{"formula": "CrNbVN₃ (chromium niobium vanadium nitride)", "sg": "P6̄2m", "xc": "PBE", "magnetization M [μB per atom]": 0.2}
{"formula": "NaCdCrF₆ (sodium cadmium chromium fluoride)", "sg": "P3̄1c", "xc": "PBE+U", "magnetization M [μB per atom]": 0.3}
{"formula": "Mn-Fe-Pd-Ni compound MnFePdNi₉", "sg": "Amm2", "xc": "LDA", "magnetization M [μB per atom]": 0.9}
{"formula": "VFe₃N (vanadium iron nitride)", "sg": "P4/mmm", "case": "-1% biaxial strain in the (110) plane", "xc": "r2SCAN", "remark": "doubtful", "magnetization M [μB per atom]": 1.2}
{"formula": "CrPtO₂ (chromium platinum oxide)", "sg": "C2/m", "xc": "PBEsol", "magnetization M [μB per atom]": 0.0}
{"formula": "Fe2CoIn", "sg": "P4/mmm", "xc": "revTPSS", "magnetization M [μB per atom]": 1.6}
{"formula": "Fe-Co compound Fe₃Co", "sg": "Cmmm", "case": "-1.5% uniaxial strain along [010]", "experimental value": "unstrained Fe3Co (phase not stated): saturation moment per atom 2.5 μB (approximate peak value of Fe-Co alloys near this composition)", "xc": "LDA", "magnetization M [μB per atom]": 2.3}
{"formula": "Na₄FeO₃ (sodium iron oxide)", "sg": "Cc", "case": "-1% uniaxial strain along [001]", "xc": "PBEsol", "magnetization M [μB per atom]": 0.5}
{"formula": "Ta₂Cr₂TiC₅ (tantalum chromium titanium carbide)", "sg": "I4/mmm", "xc": "PBEsol", "magnetization M [μB per atom]": 0.3}
{"formula": "FeLiO₈S₂", "sg": "C2/m", "case": "at 6 GPa", "xc": "SCAN", "magnetization M [μB per atom]": 0.4}
{"formula": "Ni-Pt compound NiPt", "sg": "R3̄m", "experimental value": "NiPt (disordered, Fm-3m): saturation moment per atom 0.25 μB (disordered, vibrating sample magnetometer)", "xc": "MS2", "magnetization M [μB per atom]": 0.6}
{"formula": "TiTaO4", "sg": "Cmmm", "xc": "r2SCAN", "magnetization M [μB per atom]": 0.1}
{"formula": "FeCo3PtNi3", "sg": "P4mm", "case": "+2% uniaxial strain along [001]", "xc": "BLYP", "magnetization M [μB per atom]": 1.3}
{"formula": "cupric selenate", "sg": "Cmcm", "xc": "RPBE", "magnetization M [μB per atom]": 0.2}
{"formula": "Mn-Ni-Sn compound Mn₃Ni₃Sn₂", "sg": "Pm", "experimental value": "Ni1.5Mn1.5Sn (alloy, Fm-3m): saturation moment per atom 1 μB (3 K, SQUID M(H) extrapolated from 7 T to zero field)", "xc": "LDA", "magnetization M [μB per atom]": 0.5}
{"formula": "MnFePtNi", "sg": "Pmmm", "case": "+2.4% biaxial strain in the (001) plane", "xc": "LDA", "magnetization M [μB per atom]": 0.0}
{"formula": "La₂NiHfO₆ (lanthanum nickel hafnium oxide)", "sg": "P4/mmm", "xc": "PBEsol", "magnetization M [μB per atom]": 0.1}
{"formula": "fcc nickel", "experimental value": "saturation moment per atom 0.606 μB (at absolute zero)", "xc": "PW91", "magnetization M [μB per atom]": 0.6}
{"formula": "CrSnO₃ (chromium tin oxide)", "sg": "R3", "xc": "PBE", "remark": "not the ground state", "magnetization M [μB per atom]": 0.0}
{"formula": "BaNiSe₂ (barium nickel selenide)", "sg": "R3̄m", "case": "+2% biaxial strain in the (0001) plane, other dimensions held", "xc": "PBEsol", "magnetization M [μB per atom]": 0.0}
{"formula": "BrMn₂P", "sg": "R3m", "case": "at 2 GPa", "xc": "r2SCAN", "remark": "not the ground state", "magnetization M [μB per atom]": 2.0}
{"formula": "Ni₂V₂Ta₂O₉ (nickel vanadium tantalum oxide)", "sg": "P3̄c1", "xc": "PBE+U", "magnetization M [μB per atom]": 0.0}
{"formula": "ilmenite-type manganese metastannate", "case": "at 3 GPa", "xc": "PBEsol+U", "magnetization M [μB per atom]": 0.0}
{"formula": "nickel monoxide", "sg": "Fm3̄m", "case": "on the lattice of MnO", "xc": "RPBE", "magnetization M [μB per atom]": 1.0}
{"formula": "HfVS₄ (hafnium vanadium sulfide)", "sg": "P6̄m2", "case": "spins ferromagnetic", "xc": "LDA", "magnetization M [μB per atom]": 0.1}
{"formula": "CdMnTi₂O₆ (cadmium manganese titanium oxide)", "sg": "R3", "case": "+0.75% biaxial strain in the (0001) plane", "xc": "LDA+U", "magnetization M [μB per atom]": 0.5}
{"formula": "Co₃Sn₂S₂ (cobalt tin sulfide)", "sg": "R3̄m", "case": "+4.5% biaxial strain in the (10-10) plane, other dimensions held", "experimental value": "unstrained Co3Sn2S2 (shandite, R-3m): saturation moment per atom 0.124 μB (single crystal)", "xc": "PBE", "magnetization M [μB per atom]": 0.1}
{"formula": "Na₄Fe₃NiO₈ (sodium iron nickel oxide)", "sg": "R3̄m", "xc": "PBE+U", "magnetization M [μB per atom]": 1.0}
{"formula": "Sr₂Cr₃MnO₈ (strontium chromium manganese oxide)", "sg": "P2₁", "xc": "r2SCAN", "magnetization M [μB per atom]": 0.9}
{"formula": "La₂NiSnO₆ (lanthanum nickel tin oxide)", "sg": "P2₁/c", "case": "+1% biaxial strain in the (001) plane", "xc": "PBE", "magnetization M [μB per atom]": 0.2}
{"formula": "beta-MnNi", "xc": "revPBE", "magnetization M [μB per atom]": 2.2}
{"formula": "TiCo2", "sg": "P63/mmc", "xc": "PBE", "magnetization M [μB per atom]": 0.3}